Calculated properties

Mg₂VF₆ (P4₂/mnm) by r2SCAN+U → mean atomic volume 11.4 Å³ per atom
AgInF₆ (R3̄) by r2SCAN+rVV10 → mean atomic volume 13.4 Å³ per atom
cobalt(II) pyrovanadate (P1̄) by DFT (r2SCAN) → mean atomic volume 11.8 Å³ per atom; vs experiment: Co2V2O7 (P21/c): volume 11.71 Å³/atom (diffraction)
CdZn₂O₃ (Cmc2₁) by DFT (r2SCAN) → mean atomic volume 13.1 Å³ per atom
B₂₅C₆N₂₅ (P1) by hybrid DFT (HSE06) → mean atomic volume 10.9 Å³ per atom
Ba2Ca2Cu2Ga2O6SeS (Pmma) by DFT (r2SCAN) → mean atomic volume 14.9 Å³ per atom
TlTaS₂ (P6₃/mmc) by r2SCAN+rVV10 → mean atomic volume 20.7 Å³ per atom
PbZr2O2 (I4/mmm) by DFT (r2SCAN) → mean atomic volume 16.3 Å³ per atom
caesium tungstate (Pnma) by r2SCAN+rVV10 → mean atomic volume 22.6 Å³ per atom
calcium dioxide (Pa3̄) by hybrid DFT (HSE06) → mean atomic volume 13.3 Å³ per atom
Sn₅As₆ (P3̄m1) by DFT (r2SCAN) → mean atomic volume 26.6 Å³ per atom
Sc3ZrAs4 (Pm-3m) by DFT (r2SCAN) → mean atomic volume 20.4 Å³ per atom
LiCuAl (P3m1) by DFT (r2SCAN) → mean atomic volume 13.1 Å³ per atom
Ni₃Sn (Pmmn) by DFT (r2SCAN) → mean atomic volume 12.5 Å³ per atom; vs experiment: Ni3Sn (Fm-3m): volume 13.37 Å³/atom (diffraction)
GaZrSe (P4/nmm) by DFT (r2SCAN) → mean atomic volume 19.4 Å³ per atom
Hf₃Au₂C₂ (R3̄m) by DFT (r2SCAN) → mean atomic volume 15.7 Å³ per atom